Task: estimate the DFT-r2SCAN result for η-Mn3N2 (I4/mmm).
Answer: density 6.05 g/cc, decomposition energy (negative if stable) -57 meV atom⁻¹, energy of cohesion 4.44 eV atom⁻¹ and electronic density of states at the Fermi level N(EF) 0.28 per eV per atom

Task: estimate the a Pourbaix diagram (r2SCAN, with tabulated energies of ions and oxides) result for Y12ScMg45 (R3m) (pH: 7).
Answer: ΔG_pbx (pH 7, 0 V) 4.61 eV atom⁻¹, dissolved plus gaseous atom fraction on an O- and H-free basis (pH = 7, E = 0 V) 98 % and PBR based on oxygen-containing solid products (pH 7, 0 V) 0.0

Q: What does DD-r2SCANH with spin-orbit coupling give for AlRhO3 (P6_3/mmc)?
A: The calculated electronic band gap is 4.03 eV.

Q: What does r2SCAN+rVV10 give for Li3Ba3Sm2ScO9 (C2/c) (remark: 4f moments left out)?
A: The magnetization M is 0.00 μB per atom.

Q: What does r2SCAN+rVV10 give for CsNaLu2Te4 (P6_3/mmc)?
A: The formation energy is -1.53 eV atom⁻¹.

Q: What does r2SCAN+U give for BiFeO4 (Cmmm)?
A: The volume per atom is 12.1 Å³/atom.

Task: estimate the DFT-r2SCAN result for Pb4Ho3ScO14 (R-3m) (remark: 4f moments left out).
Answer: magnetization M 0.00 μB per atom

Task: estimate the r2SCAN+U result for Ca7Cu8NiO16 (Pmm2).
Answer: density 4.93 g/cc and decomposition energy (negative if stable) 52 meV atom⁻¹

Task: estimate the r2SCAN+U result for Cr2Ti2O7 (P-1).
Answer: magnetization M 0.00 μB per atom

Q: What does r2SCAN+rVV10 give for Sc2CuAl (Fm-3m)?
A: The volume per atom is 18.3 Å³/atom.

Task: estimate the r2SCAN+rVV10 result for a (11-26)-oriented surface of paraelectric lithium niobate (remark: a learned potential puts a cut that couldn't be used 0.10 J/m² lower; the crystal distorts in a learned potential).
Answer: semilocal EA 4.47 eV and ionisation energy I at the semilocal level 7.47 eV
Measurements on LiNbO3 (R3c) find an electron affinity of 1.5 eV.

Q: What does r2SCAN+U give for MnGa2O4 (Fd-3m)?
A: The bulk modulus is 185 GPa.